DFT results

Task: estimate the DFT (r2SCAN) result for YMgZn11 [No. 12].
Answer: L* 87, a* -1, b* value -1 and CIE 1976 a,b chroma 2

Q: What does r²SCAN+rVV10 shifted to the HSE06 gap give for SnSO4 [P-1]?
A: The long-wavelength refractive index is 1.89, the high-frequency dielectric constant is 3.58, the refractive index at 589 nm is 1.94, the zero-frequency electronic birefringence Δn(0) is 0.061, the birefringence value (Δn) at λ = 589 nm is 0.074 and the constringence is 28.

Q: What does DFT (r2SCAN) give for V4AuC2S [P-6m2]?
A: The N_3d(E_F) of V in states/(eV·V atom) is 1.21, the N_5d(E_F) of Au in states/(eV·Au atom) is 0.29, the N_2p(E_F) of C in states/(eV·C atom) is 0.072 and the N_3p(E_F) of S in states/(eV·S atom) is 0.11.

Task: estimate the DFT (r2SCAN) result for Ga6(BO3)5F3 [No. 176].
Answer: electron occupation of the 2p subshell per oxygen atom 4.9, O 2p-band center vs. VBM (occupied states) -2.60 eV, electron occupation of the 2p subshell per fluorine atom 5.5 and F 2p-band center vs. VBM (occupied states) -2.75 eV

Q: What does DFT (r2SCAN) give for LiRhH3 [No. 221]?
A: The absorptive part of the interband relative permittivity at 3 eV is 4.1 and the absorptive part of the interband relative permittivity at 5 eV is 2.4.

Q: What does r²SCAN shifted to the HSE06 gap give for BaY(PO4)2 [No. 12]?
A: The refractive index n along [010] at λ = 589 nm is 1.69, the 589 nm refractive index for polarization 30° off the c-axis is 1.70 and the real part of the refractive index at 589 nm with the electric field 35° off the a axis is 3.98.

Q: What does r²SCAN+rVV10 shifted to the HSE06 gap give for C2H8Cl6CuNZr [No. 14]?
A: The photon energy at which the direct absorption coefficient reaches 1 μm⁻¹ is 3.66 eV, the calculated optical absorption onset relative to E_g is 0.00 eV, the photon energy at which the direct absorption coefficient reaches 10 μm⁻¹ is 3.78 eV, the α at 589 nm (direct transitions only) is 0.00 per μm and the maximum theoretical PV efficiency for a 0.5-micrometer-thick absorber (direct absorption only) is 0.7 %.

Task: estimate the DFT (r2SCAN) result for ScZrCu3 [No. 12].
Answer: N(E_F) 0.46 per eV per atom

Q: What does DFT (r2SCAN) give for ScRh3B2 [P6/mmm]?
A: The bulk elastic modulus is 233 GPa.

Task: estimate the DFT (r2SCAN) result for La3AcO4Cl4 [No. 25].
Answer: average Bader volume of La 19.3 Å3, average Bader volume of Ac 21.6 Å3, average Bader volume of O 13.1 Å3 and average Bader volume of Cl 27.4 Å3

Q: What does GW (G0W0 from r²SCAN) give for SrO [Pm-3m]?
A: The calculated E_g^dir is 5.12 eV, the spectral weight of the quasiparticle peak at the VBM is 0.77, the renormalisation factor Z at the conduction-band minimum is 0.84, the calculated E_g (with SOC) is 5.05 eV and the calculated minimum direct band gap with spin-orbit coupling is 5.10 eV.
In the lab, SrO (Fm-3m) shows a band gap of 5.7 eV. In the lab, SrO (NaCl type, Fm-3m) shows a smallest direct gap of 5.79 eV (single crystal, 2 K, direct gap at X point).

Q: What does DFT (r2SCAN) give for the 193Ir Mössbauer spectrum of VIrAl2 [P4/mmm]?
A: The isomeric shift of iridium referred to Ir metal is -0.21 mm/s.

Q: What does DFT (r2SCAN) give for La3Mg2Sn4 [No. 12]?
A: The plasma energy is 2.27 eV, the Fermi velocity v_F (rms) is 3.62 ×10⁵ m/s, the product of electrical resistivity ρ and carrier mean free path λ is 38.5 ×10⁻¹⁶ Ω m², the min. plasma freq. is 1.65 eV, the largest principal plasma frequency is 2.83 eV and the figure of merit ρλ along the optimal transport axis is 25.6 ×10⁻¹⁶ Ω m².

Q: What does r²SCAN+rVV10 give for SrLa2Bi2 [No. 127]?
A: The formation enthalpy is -1.1 eV/atom.

Task: estimate the DFT (r2SCAN) result for ScCu6Ga4 [No. 187].
Answer: absorptive part of the interband relative permittivity at 3 eV 13 and absorptive part of the interband relative permittivity at 5 eV 7.0

Task: estimate the r²SCAN+rVV10 result for C7H10N6O8 [No. 15].
Answer: m_e* 5.30 m_0

Task: estimate the r²SCAN+rVV10 result for SnGeSe2 [P21/m].
Answer: N_5s(E_F) of Sn in states/(eV·Sn atom) 0.00, N_5p(E_F) of Sn in states/(eV·Sn atom) 0.002, N_4s(E_F) of Ge in states/(eV·Ge atom) 0.00, N_4p(E_F) of Ge in states/(eV·Ge atom) 0.003 and N_4p(E_F) of Se in states/(eV·Se atom) 0.001

Task: estimate the DFT (r2SCAN) result for SrPdPt4 [No. 187].
Answer: C11 247 GPa, C12 112 GPa, C13 118 GPa, C33 335 GPa and C44 71.6 GPa

Q: What does r²SCAN+U give for YbV2O6 [No. 12]?
A: The net spin moment is 0.0 μ_B/atom.

Task: estimate the DFT (r2SCAN) result for Nb2MnCo3 [R-3m].
Answer: average Bader volume of Nb 14.5 Å3, average Bader volume of Mn 11.7 Å3 and average Bader volume of Co 12.8 Å3

Task: estimate the r²SCAN+rVV10 result for CaSnSb [No. 63].
Answer: σ_abs/V for a small spherical nanoparticle in water at λ = 400–700 nm 18 μm²/μm³ and σ_abs/V for a small spherical nanoparticle in water at λ = 700–1350 nm 4.4 μm²/μm³

Q: What does r²SCAN+rVV10 give for Cs2CuCl7 [I4/mmm]?
A: The in-plane (ab) electron effective mass is 0.44 m_0.

Q: What does r²SCAN+rVV10 give for C7H12N2O6 [P21]?
A: The electron m* (∥ a) is 1.1 m_0 and the b-axis electron effective mass is 1.6 m_0.

Q: What does DFT (r2SCAN) give for HgIn [No. 166]?
A: The Hg–In nearest-neighbor distance is 3.04 Å.